MnSiTeO₆ (space group P312) was studied in r2SCAN+U, where its maximum atomic magnetic moment μ_max equals 4.36 μ_B, its saturation magnetic polarisation Js equals 0.00 T and its FM stabilisation energy against the most favourable competing order equals -3 meV per magnetic atom.

Cs₃Fe₄F₁₂ (space group Cm) was studied in r2SCAN+rVV10, where its maximum atomic magnetic moment μ_max equals 3.75 μ_B, its saturation magnetic polarisation Js equals 0.34 T and its FM stabilisation energy against the most favourable competing order equals -25.9 meV per magnetic atom.

Within r2SCAN+U+rVV10, TiCl (space group C2/m) is found to have a maximum atomic magnetic moment μ_max of 1.08 μ_B, a saturation magnetic polarisation Js of 0.00 T and an absolute value of the spin polarization at EF of 0.0 %.

UGe₂ (space group P2₁/m) was studied in r2SCAN meta-GGA, where its maximum atomic magnetic moment μ_max equals 2.25 μ_B, its saturation magnetic polarisation Js equals 0.00 T, its absolute value of the spin polarization at EF equals 0.0 % and its FM stabilisation energy against the most favourable competing order equals -47 meV per magnetic atom. Experimentally, UGe2 (Cmmm) has a saturation magnetisation of 0.24 T. Experimentally, UGe2 (orthorhombic, Cmmm) has an ordered moment of 1.4 μB (for U, quoted from earlier experiment).

RbCo₂TeO₆ (space group P312) was studied in r2SCAN+rVV10, where its maximum atomic magnetic moment μ_max equals 2.54 μ_B, its saturation magnetic polarisation Js equals 0.00 T and its FM stabilisation energy against the most favourable competing order equals -1 meV per magnetic atom.

EuTiO₃Br (space group C2/m) was studied in r2SCAN meta-GGA (remark: the magnetic order is undecided), where its maximum atomic magnetic moment μ_max equals 5.94 μ_B, its saturation magnetic polarisation Js equals 0.72 T and its FM stabilisation energy against the most favourable competing order equals 0.0 meV per magnetic atom.

Within r2SCAN meta-GGA, Gd₂Pd₂Pt₅ (space group C2/m) is found to have a maximum atomic magnetic moment μ_max of 7.06 μ_B, a saturation magnetic polarisation Js of 1.02 T, an absolute value of the spin polarization at EF of 4 % and a FM stabilisation energy against the most favourable competing order of 2 meV per magnetic atom.

Gd₃Co₈B₆ (space group Fmmm) was studied in r2SCAN meta-GGA, where its maximum atomic magnetic moment μ_max equals 7.04 μ_B, its saturation magnetic polarisation Js equals 0.39 T and its absolute value of the spin polarization at EF equals 15 %.

Within r2SCAN meta-GGA, MnIn₂GaO₆ (space group P6̄m2) is found to have a maximum atomic magnetic moment μ_max of 3.07 μ_B, an absolute value of the spin polarization at EF of 0.0 % and a FM stabilisation energy against the most favourable competing order of -72.9 meV per magnetic atom.

Li2CuW2O8 (space group P-1) was studied in r2SCAN meta-GGA, where its maximum atomic magnetic moment μ_max equals 0.69 μ_B, its saturation magnetic polarisation Js equals 0.00 T and its FM stabilisation energy against the most favourable competing order equals -2 meV per magnetic atom. When it is measured, the ordered moment is 0.65 μB (for Cu, at 1.5 K, by neutron diffraction, on a polycrystal).

Within r2SCAN+U, Sr2BiFeO6 (space group R32) is found to have a maximum atomic magnetic moment μ_max of 3.90 μ_B, a saturation magnetic polarisation Js of 0.00 T and a FM stabilisation energy against the most favourable competing order of -176 meV per magnetic atom.

FeIr (space group Pm-3m) was studied in DFT (PBE), where its maximum atomic magnetic moment μ_max equals 3.02 μ_B, its saturation magnetic polarisation Js equals 0.00 T, its absolute value of the spin polarization at EF equals 0.0 % and its FM stabilisation energy against the most favourable competing order equals -220 meV per magnetic atom.